DFT results

LDA (VWN) gives PtPd₄Bi [C2/m] a computed band gap of 0.00 eV.
r2SCAN meta-GGA gives ZnCdAt₄ [P222₁] (+1.8% [010]/[001] shear strain) a computed band gap of 2.15 eV.
HSE06 hybrid DFT predicts that BaSr₂Sb₂ [P3̄m1] (remark: doubtful: two programs disagree under PBEsol) has a computed band gap of 1.71 eV.
HSE06 hybrid DFT gives Zn₂Ge₂P₃Sb [C2] a computed band gap of 1.42 eV.
HSE03+SOC predicts that Hf2CrIn [P4/mmm] (+2.4% uniaxial strain along [100]) has a computed band gap of 0.00 eV.
LDA (VWN) predicts that MgCdTe₂ [P4/mmm] has a computed band gap of 0.00 eV.
TM predicts that PbHg4Te3Se2 [C2/m] has a computed band gap of 0.00 eV.
DFT (PBEsol) predicts that SnO2 [P21/c] has a computed band gap of 0.84 eV. In the lab, SnO2 (P42/mnm) shows a band gap of 3.7 eV (n-type).
vdW-DF-C09 predicts that Au3B2 [R-3c] has a computed band gap of 0.00 eV.
TASK predicts that ScTiNO2 [I212121] (on the lattice of YTiNO2) has a computed band gap of 2.14 eV.
HSE06 hybrid DFT gives BaAl₂Te₄ [I422] a computed band gap of 2.31 eV.
r2SCAN+SOC gives ZrTaSeTe₃ [P3m1] (+0.5% (0001) biaxial strain) a computed band gap of 0.00 eV.
r2SCAN+D4 predicts that Fr₂Cs₃HBr₄ [Cm] has a computed band gap of 3.28 eV.
mBJ predicts that ScVO4 [Cmcm] (on the lattice of AlVO4) has a computed band gap of 3.46 eV. Experimentally, unstrained ScVO4 (I41/amd) has an optical gap of 3.49 eV (77 K, lowest band of the luminescence excitation spectrum).
HSE06 hybrid DFT predicts that KNaAg₂C₄N₄ [P2/m] (pressurized to 2 GPa) has a computed band gap of 4.17 eV.
HSE06 hybrid DFT predicts that Y₂Cu₃Ga [Cm] has a computed band gap of 0.00 eV.
mBJ predicts that LiCu₂VSe₃S [Cm] has a computed band gap of 1.05 eV.
HSE06 hybrid DFT gives LaRhGa₆ [P4/mmm] a computed band gap of 0.00 eV.
B1WC gives CdHgTeSe [Cm] (with the lattice vectors of MgHgTeSe) a computed band gap of 0.63 eV.
r2SCAN+rVV10 predicts that Ba₃SnO [Pm3̄m] (with the lattice vectors of Sr₃SnO) has a computed band gap of 0.00 eV.
DFT-LDA gives Fr₂RbH₃ [I4/mmm] a computed band gap of 1.79 eV.
PBE0 gives MgZn₂S₂Se [I4̄m2] (+2.25% [110]/[001] shear strain) a computed band gap of 3.74 eV.
WC predicts that Na₃SeH [Pm3̄m] has a computed band gap of 2.86 eV.
DD-r2SCANH predicts that 1T-tin(IV) selenide [P3̄m1] (+3% [112̄0]/[11̄00] shear strain) has a computed band gap of 1.43 eV. In the lab, unstrained SnSe2 (P-3m1) shows a band gap of 1.31 eV (indirect absorption edge at 5-300 K).
HSE06 hybrid DFT gives La₂Sc₂Sn₂N [I4/mmm] a computed band gap of 0.00 eV.
GW (G0W0@r2SCAN) gives cubic perovskite barium titanium oxide a computed band gap of 3.20 eV. In the lab, BaTiO3 (Pm-3m) shows a band gap of 3.41 eV (thermal gap from high-temperature equilibrium conductivity (above 600 C), conductivity minimum vs PO2).
HSE06 hybrid DFT predicts that CaCu2SiSe4 [I-42m] has a computed band gap of 2.30 eV.
HSE06 hybrid DFT predicts that SnHfSi₂O₇ [C2] has a computed band gap of 4.18 eV.
DFT-LDA predicts that PtTeBr2 [P21/m] has a computed band gap of 0.84 eV.
HSE06 hybrid DFT gives yttrium sesquiselenide [C2/m] a computed band gap of 2.05 eV.
r2SCAN meta-GGA gives K₂PbZnF₆ [Fm3̄m] a computed band gap of 4.28 eV.
HSE06 hybrid DFT predicts that Cs3AgBr4 [Pm-3m] has a computed band gap of 2.58 eV.